First-principles data

Experimentally, unstrained PbTe (Fm-3m) has a highest zone-centre phonon of 31.69 cm⁻¹ (300 K, zone-centre TO phonon).
Task: estimate the CHGNet 0.3.0 (machine-learned potential) result for rock-salt PbTe (+1.5% uniaxial deformation along [111]) (remark: without LO-TO splitting).
Answer: highest-frequency Γ mode without LO–TO splitting 27 cm⁻¹

Task: estimate the PET-OMat-S (machine-learned potential) result for NbNiSi [No. 216] (remark: without LO-TO splitting).
Answer: highest-frequency Γ mode without LO–TO splitting 296 cm⁻¹

Task: estimate the MACE-MPA-0 (machine-learned potential) result for KLaTiBiO6 [F-43m] (remark: without LO-TO splitting).
Answer: highest-frequency Γ mode without LO–TO splitting 745 cm⁻¹

Task: estimate the MACE-MPA-0 (machine-learned potential) result for Bi2TeO6 [No. 148] (remark: without LO-TO splitting).
Answer: highest-frequency Γ mode without LO–TO splitting 673 cm⁻¹

Task: estimate the PBE result for LiGaSSe [I212121] (remark: without LO-TO splitting).
Answer: highest-frequency Γ mode without LO–TO splitting 350 cm⁻¹

Task: estimate the PET-OMat-S (machine-learned potential) result for InAl2 [No. 139] (at 4 GPa) (remark: without LO-TO splitting).
Answer: highest-frequency Γ mode without LO–TO splitting 268 cm⁻¹

Task: estimate the SevenNet-0 (machine-learned potential) result for PbSi2N4 [I-42d] (remark: without LO-TO splitting).
Answer: highest-frequency Γ mode without LO–TO splitting 808 cm⁻¹

Q: What does PBE give for GeSiO4 [No. 65] (+3% uniaxial deformation along [010]) (remark: without LO-TO splitting)?
A: The highest-frequency Γ mode without LO–TO splitting is 817 cm⁻¹.